formula  symmetry  system  functional  result  measured
CBTS  P3_121, No. 152  -  r2SCAN, averaged at 300 K  ⟨m_h*⟩ 1.19 m0  -
antimony telluride  P-3m1, No. 164  -  DFT-r2SCAN  atomic volume 34.6 Å³ per atom  Sb2Te3 (R-3m): volume 31.97 Å³/atom (302 K, diffraction)
Ge2ON2  Pbcn, No. 60  temperature: 300  Boltzmann equation in r2SCAN  isotropic average of the lattice thermal conductivity tensor at 300 K (Boltzmann transport, r2SCAN meta-GGA) 20.90 W/(m·K)  -
ordered Ba0.5Sr0.5PtC3  P6mm, No. 183  -  DFT-r2SCAN  r2SCAN electron-phonon resistivity at 300 K in the lowest-resistivity direction 4.54 μΩ cm; maximum-to-minimum directional resistivity ratio from the r²SCAN functional 31.29; phonon contribution to the resistivity at 77 K (Ziman formula, r2SCAN meta-GGA) 0.95 μΩ cm; phonon-limited (1/ρ)(dρ/dT) at T = 300 K from r2SCAN 0.537 % per K; r2SCAN Drude scattering time τ at 300 K 41.3 fs; ħω_p (r²SCAN) 4.20 eV  -
Tl2TiF6  P-3m1, No. 164  -  DFT-r2SCAN  atomic volume 16.1 Å³ per atom  -
Mo5SiP2  I4/mcm  -  DFT-r2SCAN  D_calc 8.50 g cm⁻³; energy relative to competing phases 135 meV atom⁻¹; cohesive energy of the solid 5.33 eV atom⁻¹; DOS(E_F) 0.93 per eV per atom  -
Li2Pt2B  P4/mbm, No. 127  wavelength: 633, thickness: 10  PBEsol, from the optical spectrum  ħω_p (Drude) 4.37 eV  -
SrSn2Cl6  P2_12_12_1, No. 19  -  r2SCAN+rVV10  heat of formation -1.78 eV atom⁻¹  -